GW (G0W0@r²SCAN) predicts that tin at the chromium position in Cr₂Si₂O₇ in C2/m (1 of 6 replaced) (remark: not the ground state; doubtful) has a calculated widest gap in the density of states around E_F of 1.751 eV. DFT-LDA gives Sn3O4 in P21/c a calculated widest gap in the density of states around E_F of 1.858 eV and a calculated highest occupied to lowest unoccupied eigenvalue gap of 1.858 eV. Experimentally, Sn3O4 (P21/c) has a band gap of 2.46 eV (powder, nanostructure, UV-vis diffuse reflectance). hybrid DFT (HSE06) gives Sn substituting for In (site 4 of 4) in In4AlAsSb4 in P1 (1 in 12) a calculated widest gap in the density of states around E_F of 0.237 eV and a calculated highest occupied to lowest unoccupied eigenvalue gap of 0.000 eV. HISS predicts that selenium at the chlorine position in a sheet of ZrBrCl (with 25% selenium) (remark: doubtful) has a calculated widest gap in the density of states around E_F of 0.798 eV. MN12-SX gives a neutral silicon vacancy in BaAg₂SiSe₂Te₂ in C2 (cell size N_atoms = 32) a calculated widest gap in the density of states around E_F of 1.468 eV and a calculated highest occupied to lowest unoccupied eigenvalue gap of 1.468 eV. hybrid DFT (HSE06) gives VNb₄O₁₂ in P1 (remark: doubtful) a calculated widest gap in the density of states around E_F of 2.974 eV. revPBE0 predicts that carbon at the oxygen position (site 3 of 4) in CaGe₂O₅ in Pbam (1 of 20 replaced) has a calculated widest gap in the density of states around E_F of 2.831 eV and a calculated highest occupied to lowest unoccupied eigenvalue gap of 2.831 eV. DSH predicts that copper at the indium position in wolframite-type InVO₄ (1 of 4 replaced) has a calculated widest gap in the density of states around E_F of 2.387 eV, a calculated highest occupied to lowest unoccupied eigenvalue gap of 2.387 eV, a total spin magnetic moment of the cell of 2 μB and a largest local spin magnetic moment μ_spin of 1.268 μB. HISS predicts that lead at the tin position in Ca₂SnTe₃ in C2/m (1 of 5 replaced) has a calculated widest gap in the density of states around E_F of 1.789 eV and a calculated highest occupied to lowest unoccupied eigenvalue gap of 1.789 eV. B3PW91 predicts that Se substituting for S (5-fold site) in BaS3 in Aea2 (1 in 24) has a calculated widest gap in the density of states around E_F of 2.539 eV and a calculated highest occupied to lowest unoccupied eigenvalue gap of 2.539 eV. In the lab, BaS3 (P-421m) shows a band gap of 2.51 eV (nanostructure, diffuse reflectance). DFT (PBEsol) predicts that ZnSiSb₂ in I-42d has a calculated widest gap in the density of states around E_F of 0.521 eV and a calculated highest occupied to lowest unoccupied eigenvalue gap of 0.521 eV. hybrid DFT (HSE06) gives Mg₂RhBiO₆ in R3 a calculated widest gap in the density of states around E_F of 1.397 eV and a calculated highest occupied to lowest unoccupied eigenvalue gap of 1.040 eV.